We ran PBEsol + spin-orbit coupling on beta-Sn [I41/amd] and found that its λ_e-ph is 0.77, its partial λ of the lowest three phonon branches relative to λ_tot is 64 %, its superconducting transition temperature is 2.8 K, its T_c (anisotropic) is 2.9 K, its T_c^McMillan is 3.1 K and its Allen–Dynes T_c is 3.2 K. As measured, it has an electron–phonon coupling constant of 0.72 (inversion of superconducting tunnelling spectra) and a superconducting temperature of 3.72 K (zero field).
When PdPt2Sn4 [R-3m] is calculated with PBEsol + spin-orbit coupling, the λ_e-ph is 0.37, the partial λ of the lowest three phonon branches relative to λ_tot is 36 %, the superconducting transition temperature is 0.00 K, the T_c (anisotropic) is 0.10 K, the phonon-enhanced Sommerfeld coefficient is 7.3 mJ/(K² mol of formula units) and the total DOS at the Fermi level (both spins) is 0.32 per eV per atom.